Calculated properties

## HgAs2O6 (P63/mcm)
r2SCAN results
calculated bandgap energy: 1.7 eV

## Zr3ON (Imm2)
the learned potential PET-MAD, at its own relaxed structure and not DFT's results
V0 (MLIP-relaxed structure): 14.62 Å³/atom
MLIP formation energy (MLIP-relaxed structures): -1.926 eV/atom
ML-potential decomposition energy (negative if stable, all structures relaxed with the same potential): 95 meV/atom

## CsCd4As2I3 (P42/mmc)
r2SCAN+rVV10 results
average volume per atom: 36 Å³/atom

## LiMgBe3Al (R3m)
r2SCAN results
resistivity ρ at 300 K: 7 micro-ohm cm

## betaII-lithium orthovanadate
r2SCAN+rVV10 results
average volume per atom: 10 Å³/atom
experiment: volume 10.65 Å³/atom (diffraction)

## Th2SnPo (R3m)
linear response in PBEsol results
λep: 0.16

## LuAuO2 (R-3m)
HSE06 results
calculated bandgap energy: 3.5 eV

## BiCuBr (R-3m)
r2SCAN+rVV10 results
mh* along the heaviest direction: 48.89 m_e
splitting between the top two valence bands at the VBM: 0.00 eV
minimum CB to CB+1 separation ΔE_min around the CBM: 1.97 eV
minimum VB1–VB2 splitting over states near the VBM: 0.00 eV
mean effective mass m* of the heavier charge carrier: 0.42 m_e